{"compound": "ZrHfRu", "space_group": "No. 107", "method": "HSE12s", "theoretical bandgap [eV]": 0.0}
{"compound": "SrTiSb", "space_group": "No. 139", "system": "-0.5% biaxial strain in the (110) plane", "method": "HSE06 hybrid DFT", "density of electronic states g(E) within roughly 0.2 eV on either side of the Fermi level [states/eV per atom]": 0.616, "strain-induced change in total energy [meV per atom]": 0.463, "⟨σ∥⟩ (tension positive) [GPa]": -0.559}
{"compound": "TiSi4TaC6", "space_group": "P3m1", "method": "r2SCAN meta-GGA", "cell parameter a [Å]": 3.160, "lattice parameter c [Å]": 15.88, "mass density [g/cm3]": 4.999, "average nearest-neighbor distance ⟨dNN⟩ [Å]": 1.919, "min. C–1NN distance [Å]": 1.860, "longest C–neighbour distance in the first coordination sphere [Å]": 2.150}
{"compound": "Au₃TeSe₃Br", "space_group": "No. 160", "method": "DFT (PBEsol)", "remark": "doubtful: it relaxed to a cell whose proportions differ from the given one's by over 8%", "ΔEf [eV per atom]": 0.1}
{"compound": "Bi₃AlSe₆", "space_group": "No. 160", "method": "r2SCAN+D3(BJ)+SOC", "atomic volume [Å³/atom]": 27}
{"compound": "tetragonal double perovskite strontium zinc tungstate", "method": "HISS+SOC", "atomic volume [Å³/atom]": 12, "experimental value": "Sr2ZnWO6 (Fm-3m): volume 12.59 Å³/atom (diffraction)"}
{"compound": "Hf₂AlSi₂", "space_group": "No. 71", "system": "-1.6% biaxial strain in the (010) plane", "method": "DFT (PBEsol)", "remark": "without LO-TO splitting", "highest optical phonon frequency at Γ [cm^-1]": 452}
{"compound": "B₃N₂P", "space_group": "No. 119", "system": "at 20 GPa", "method": "DD-RSH-CAM", "theoretical bandgap [eV]": 2.1}
{"compound": "NbNi2", "space_group": "Cmcm", "method": "HSE06 hybrid DFT", "remark": "doubtful", "atomic volume [Å³/atom]": 13}
{"compound": "HfYB4", "space_group": "Pmmm", "method": "HSE06 hybrid DFT", "density of electronic states g(E) within roughly 0.2 eV on either side of the Fermi level [states/eV per atom]": 0.172, "GH [GPa]": 212.0, "E_Hill [GPa]": 476.5, "Hill-averaged Poisson ratio": 0.124, "isotropic aggregate VP [km s⁻¹]": 7.904, "transverse elastic wave velocity in the polycrystal [km s⁻¹]": 5.179}
{"compound": "Na₅Ga₂", "space_group": "No. 166", "system": "on the lattice of Na5Sn2", "method": "HSE06 hybrid DFT", "theoretical bandgap [eV]": 0.0}
{"compound": "Pb₂MgSnTe₄", "space_group": "No. 160", "system": "+2% biaxial strain in the (11-20) plane", "method": "r2SCAN meta-GGA", "strain-induced change in total energy [meV per atom]": 3.811, "⟨σ∥⟩ (tension positive) [GPa]": 0.689}
{"compound": "Pb₄Te₂Br₃Cl", "space_group": "No. 8", "method": "rVV10", "bulk elastic modulus [GPa]": 24}
{"compound": "Mg2GaPN4", "space_group": "Pmn21", "system": "-1.6% biaxial strain in the (001) plane", "method": "r2SCAN meta-GGA", "strain-induced change in total energy [meV per atom]": 6.717, "⟨σ∥⟩ (tension positive) [GPa]": -6.293}
{"compound": "Y₄Te₃S₄", "space_group": "No. 12", "system": "+2.4% shear strain between [100] and [010]", "method": "DFT-LDA", "theoretical minimum direct energy gap [eV]": 1.211}
{"compound": "Pb₂Cd₂SeTe₃", "space_group": "No. 6", "method": "r2SCAN meta-GGA", "hole eff. mass (directional harmonic avg.) [m_0]": 0.695}
{"compound": "La₆Al₂O", "space_group": "No. 225", "method": "DFT (PBEsol)", "atomic volume [Å³/atom]": 27}
{"compound": "In4AlP4As", "space_group": "I-4m2", "method": "HSE06 hybrid DFT", "lowest optical-branch frequency at the BZ center (negative for an imaginary mode) [cm^-1]": 51.55}
{"compound": "SrGeF", "space_group": "No. 166", "method": "DFT-LDA", "ΔEf [eV per atom]": -2.3}
{"compound": "CuZnGe", "space_group": "No. 216", "method": "r2SCAN meta-GGA", "atomic volume [Å³/atom]": 16}
{"compound": "HfTi₂Si₆", "space_group": "No. 21", "method": "r2SCAN meta-GGA", "mass density [g/cm3]": 5.554, "average nearest-neighbor distance ⟨dNN⟩ [Å]": 2.580, "cell parameter a [Å]": 4.818, "unit-cell edge length b [Å]": 8.267, "lattice parameter c [Å]": 6.646, "average distance from the Ti site to its 10 nearest neighbors [Å]": 2.704}
{"compound": "beta-niobium hemicarbide", "space_group": "No. 162", "method": "HSE12s", "atomic volume [Å³/atom]": 14}
{"compound": "CaPdF6", "space_group": "Fm-3m", "method": "HSE06 hybrid DFT", "theoretical bandgap [eV]": 4.5}
{"compound": "MgScSn2", "space_group": "P4/mmm", "method": "MS-B86bl", "density of electronic states g(E) within roughly 0.2 eV on either side of the Fermi level [states/eV per atom]": 0.519}